Mo₄PdSi₅ (P4/mmm) by PET-MAD-S 1.6 (machine-learned potential) → lowest optical phonon at the zone centre (negative if imaginary) 56.70 cm⁻¹
ZnTiF₆ (Fm3̄m), (001) plane strained biaxially by +3%, remaining dimensions unchanged by PBEsol → calculated band gap 4.49 eV
Mg₂Pd₃Ga (P3̄m1), at the lattice parameters of Mg₂Pd₃Sn by PBEsol → calculated band gap 0.00 eV
ZnMgPtSb (F4̄3m) by HSE06 → volume 18.2 Å³/atom
CaSn₄S₅ (Immm) by PET-MAD-S 1.6 (machine-learned potential) → energy of formation -0.82 eV/atom
Ca₂AsN₃ (Cmc2₁) by r2SCAN → hole mass (harmonic mean over directions) 2.648 m_e, highest zone-centre vibration of the computed cell 814.9 cm⁻¹
MnRu₄Ga₃ (R3̄m) by PET-OMat-S (machine-learned potential) (remark: not the ground state) → lowest optical phonon at the zone centre (negative if imaginary) 109.5 cm⁻¹
TiTaW2Mo4 (R-3m) by PBEsol → energy of formation -0.14 eV/atom
TeO₂ (C2), +1.5% (100) biaxial strain by r2SCAN → lattice constant a 7.561 Å, lattice constant b 4.729 Å, lattice constant c 5.443 Å, density 5.476 g/cm³, mean distance to the nearest neighbour 1.886 Å, shortest distance from Te to its first shell of neighbours 1.850 Å; vs experiment: unstrained TeO2 (paratellurite, P41212): density = 5.9 g/cm³ (single crystal, 293 K)
chalcopyrite CdSiP₂, +0.5% [100] uniaxial strain by PET-OMAD-S (machine-learned potential) → energy relative to the unstrained cell 0.144 meV/atom, uniaxial stress, positive in tension 0.405 GPa
MgNbPt2 (P4/mmm) by LDA → elastic constant C33 262.0 GPa, elastic constant C44 126.7 GPa, Poisson's ratio (Hill average) 0.274, longitudinal speed of sound in a polycrystal 4.866 km/s, transverse speed of sound in a polycrystal 2.715 km/s, elastic Debye temperature 363.1 K
Nb3C (Cmcm) by PET-OMat-S (machine-learned potential) (remark: without LO-TO splitting) → top optical phonon 442 cm-1
Ti₄Mo₃Rh (Pmmm) by MACE-MPA-0 (machine-learned potential) → lowest optical phonon at the zone centre (negative if imaginary) 75.19 cm⁻¹
ZrPtSSe₃ (P3m1), +2.25% (0001) biaxial strain by r²SCAN+D3(BJ) → lowest optical phonon at the zone centre (negative if imaginary) 27.45 cm⁻¹
MgZr₂Au (P4mm), at the lattice parameters of MgZr₂Rh by HSE06 → calculated band gap 0.00 eV
ordered Si₂.₅Ge₁.₅C (R3m) by HSE06 → density of states within about 0.2 eV of the Fermi level 0.074 states/eV per atom
Zr₃C₂Si (P6₃/mmc) by r²SCAN+SOC → density of states within about 0.4 eV of the Fermi level 0.276 states/eV per atom
La₂S₃ (R3̄c) by PBEsol → elastic constant C33 57.21 GPa, elastic constant C44 17.65 GPa, Poisson's ratio (Hill average) 0.366, longitudinal speed of sound in a polycrystal 4.302 km/s, transverse speed of sound in a polycrystal 1.978 km/s, elastic Debye temperature 217.2 K; vs experiment: La2S3 (I-43d): Debye temperature = 320 K (calorimetric, adiabatic calorimetry)
W₂P₃ (P6̄m2) by r2SCAN → volume 15.7 Å³/atom
Ba₂ScO₃F (P4/nmm) by PBEsol → hole mass (harmonic mean over directions) 2.149 m_e, shear modulus (Hill average) 43.07 GPa, Young's modulus (Hill average) 111.9 GPa, elastic constant C11 163.5 GPa, elastic constant C12 65.42 GPa
NiPtAl2 (P4/mmm), +1.6% uniaxial strain along [001] by LDA → density of states within about 0.2 eV of the Fermi level 0.435 states/eV per atom, mean Fermi velocity 6.358 10⁵ m/s
Ba₂SrMn₂O₈ (R3̄m) by r2SCAN → largest spin moment on one atom 1.538 μB
Hf2RhAl3 (R-3m) by OFR2 → energy of formation -0.70 eV/atom
ZnSnSeO₆ (P312) by LDA → mean electron mass 0.23 m_e